First-principles data

Formula, Space group, System, Functional, Result, lab value
In5PAs4, Cm, "S substituting for As (site 1 of 4), 1 in 12", r²SCAN, unit cell dimension a 7.481 Å; b-axis length 4.308 Å; c-axis length 17.59 Å; ⟨d⟩ from the doped site to its 4 NNs 2.666 Å; ΔV_atom/V_atom 0.586 %, -
MgAg3, I4/mmm, "Li substituting for Mg, 1 in 8", GGA-PBEsol, unit cell dimension a 4.071 Å; c-axis length 8.123 Å; ⟨d⟩ from the doped site to its 12 NNs 2.859 Å; ΔV_atom/V_atom -0.656 %, -
K4ZnPAs, Cm, -, GGA-PBEsol, unit cell dimension a 9.758 Å; b-axis length 5.634 Å; c-axis length 9.359 Å; calculated density 2.256 g/cm3; average nearest-neighbour interatomic distance 2.846 Å; average distance from Zn to its 2 nearest neighbors 2.244 Å, -
HfTiSi4, F222, -, GGA-PBE, unit cell dimension a 4.948 Å; b-axis length 8.484 Å; c-axis length 8.765 Å; calculated density 6.113 g/cm3; average nearest-neighbour interatomic distance 2.598 Å; shortest interatomic distance d_min 2.580 Å, -
Ta3NbO10, Pm, "F on the O site (site 8 of 10), F doping level: 10%", DFT-LDA, unit cell dimension a 3.811 Å; b-axis length 3.836 Å; c-axis length 13.11 Å; ⟨d⟩ from the doped site to its 2 NNs 2.044 Å; ΔV_atom/V_atom 1.381 %, -
GeSi7, Amm2, "As on the Ge site, on 1 of 4 sublattice sites", r²SCAN, unit cell dimension a 3.864 Å; b-axis length 7.720 Å; c-axis length 10.91 Å; ⟨d⟩ from the doped site to its 4 NNs 2.424 Å; ΔV_atom/V_atom -0.304 %, -
W2MoS4Se2, P3m1, -, PBE+D3(BJ), unit cell dimension a 3.196 Å; c-axis length 18.40 Å, -
MoP2, C2/m, -, GGA-PBEsol, unit cell dimension a 8.444 Å; b-axis length 3.127 Å; c-axis length 7.451 Å; calculated density 6.108 g/cm3; average nearest-neighbour interatomic distance 2.381 Å; lattice parameter β (conventional cell) 119.2 deg, "c = 7.472 Å (X-ray diffraction, on the paper's own axes)"
Al3InN4, Pm-3m, "C on the N site (next to 6 Al), C doping level: 12.5%", DFT-LDA, unit cell dimension a 4.239 Å; ⟨d⟩ from the doped site to its 6 NNs 2.102 Å; ΔV_atom/V_atom 1.098 %, -
ScIn2GaN4, P3m1, -, GGA-PBEsol, unit cell dimension a 3.436 Å; c-axis length 11.07 Å, -
NaLiTaNbO6, R3, "K on the Na site, on 1 of 4 sublattice sites", GGA-PBE, unit cell dimension a 5.447 Å; c-axis length 13.97 Å; ⟨d⟩ from the doped site to its 6 NNs 2.627 Å; ΔV_atom/V_atom 2.381 %, -
Cs2PtH3F3, Fmm2, -, r²SCAN, unit cell dimension a 8.464 Å; b-axis length 9.287 Å; c-axis length 8.908 Å; calculated density 4.941 g/cm3; average nearest-neighbour interatomic distance 2.069 Å; shortest interatomic distance d_min 1.539 Å, -
B2 NiMn, Pm-3m, "Pt on the Ni site, on 1 of 16 sublattice sites", GGA-PBEsol, unit cell dimension a 2.884 Å; ⟨d⟩ from the doped site to its 8 NNs 2.562 Å; ΔV_atom/V_atom 1.535 %, -
rhombohedral Sb, R-3m, "substitutional As dopant, As doping level: 6.25%", DFT-LDA, unit cell dimension a 4.279 Å; c-axis length 10.91 Å; ⟨d⟩ from the doped site to its 6 NNs 3.017 Å; ΔV_atom/V_atom -1.847 %, -
GeSi2O6, C2, -, GGA-PBE, unit cell dimension a 8.807 Å; b-axis length 5.004 Å; c-axis length 5.576 Å, -
GaAlP2, -, "(11-20)-oriented slab, film thickness ~8 Å, {110}-oriented with respect to the parent cubic axes", GGA-PBEsol, unit cell dimension a 6.681 Å; b-axis length 6.681 Å; average nearest-neighbour interatomic distance 2.332 Å; thickness t measured between outermost atomic centres 6.239 Å, -
NbTi3Si4, Pmmm, -, r²SCAN, unit cell dimension a 3.580 Å; b-axis length 3.795 Å; c-axis length 8.687 Å, -
Hf3InN4, Pm-3m, -, GGA-PBE, unit cell dimension a 4.607 Å, -
SnHfSiO6, P2, -, DFT-LDA, unit cell dimension a 5.558 Å; b-axis length 6.281 Å; c-axis length 5.665 Å; calculated density 3.962 g/cm3; average nearest-neighbour interatomic distance 1.750 Å; average distance from Sn to its 4 nearest neighbors 1.917 Å, -
GeSi5N8, Pm, "In on the Si site (site 5 of 5), on 1 of 15 sublattice sites", GGA-PBE, unit cell dimension a 7.874 Å; b-axis length 2.998 Å; c-axis length 7.848 Å; ⟨d⟩ from the doped site to its 4 NNs 2.040 Å; ΔV_atom/V_atom 3.222 %, -
Fe2Ni, I4/mmm, at a (001) biaxial strain of -2%, GGA-PBE, unit cell dimension a 2.439 Å; c-axis length 11.29 Å, -
Th2SeS5, Pm, -, r²SCAN+D3(BJ), unit cell dimension a 5.448 Å; b-axis length 4.171 Å; c-axis length 9.368 Å; calculated density 5.541 g/cm3; average nearest-neighbour interatomic distance 2.506 Å; lattice parameter β (conventional cell) 98.03 deg, -
Si-II, -, -, GGA-PBE, unit cell dimension a 4.799 Å; c-axis length 2.680 Å; calculated density 3.023 g/cm3; average nearest-neighbour interatomic distance 2.491 Å; average distance from Si to its 6 nearest neighbors 2.554 Å, Si (Fd-3m): density = 2.34 g/cm³ (approximate)
Zn2Cd2Se3Te, P3m1, -, GGA-PBEsol, unit cell dimension a 4.213 Å; c-axis length 13.88 Å, -
Ge5Si9, C2, "Mg on the Si site (site 4 of 5), Mg doping level: 5.56%", GGA-PBE, unit cell dimension a 12.48 Å; b-axis length 5.632 Å; c-axis length 8.856 Å; ⟨d⟩ from the doped site to its 4 NNs 2.586 Å; ΔV_atom/V_atom 1.810 %, -
zinc-blende HfC, -, -, GGA-PBE, unit cell dimension a 5.055 Å; calculated density 9.794 g/cm3; average nearest-neighbour interatomic distance 2.189 Å; average distance from Hf to its 4 nearest neighbors 2.189 Å, "HfC (NaCl type, Fm-3m): density = 12.67 g/cm³ (X-ray density)"
PbSi3CGe3, Cm, -, GGA-PBEsol, unit cell dimension a 7.759 Å; b-axis length 7.658 Å; c-axis length 6.533 Å; calculated density 5.452 g/cm3; average nearest-neighbour interatomic distance 2.151 Å; lattice parameter β (conventional cell) 125.1 deg, -
WSSe, -, "Bi on the S site in a sheet, on 1 of 12 sublattice sites", GGA-PBE, unit cell dimension a 3.260 Å; thickness t measured between outermost atomic centres 3.932 Å; ⟨d⟩ from the doped site to its 3 NNs 2.903 Å; per-atom area change ΔA/A0 0.443 %, -
Hf2Ag, I4/mmm, "Sc substituting for Hf, 25% Sc", r²SCAN, unit cell dimension a 3.185 Å; c-axis length 12.10 Å; ⟨d⟩ from the doped site to its 12 NNs 3.083 Å; ΔV_atom/V_atom 0.591 %, -
MgCdZnO3, Cm, "La on the Mg site (site 1 of 2), La doping level: 16.7%", GGA-PBEsol, unit cell dimension a 12.32 Å; b-axis length 3.417 Å; c-axis length 8.051 Å; ⟨d⟩ from the doped site to its 4 NNs 2.274 Å; ΔV_atom/V_atom 3.750 %, -
ScCo2Si2, I4/mmm, -, GGA-PBEsol, unit cell dimension a 3.735 Å; c-axis length 9.552 Å; calculated density 5.457 g/cm3; average nearest-neighbour interatomic distance 2.358 Å; shortest interatomic distance d_min 2.224 Å, -
YInAlN3, P3m1, -, GGA-PBEsol, unit cell dimension a 3.232 Å; c-axis length 7.783 Å; calculated density 6.430 g/cm3; average nearest-neighbour interatomic distance 2.235 Å; average distance from Y to its 6 nearest neighbors 2.339 Å, -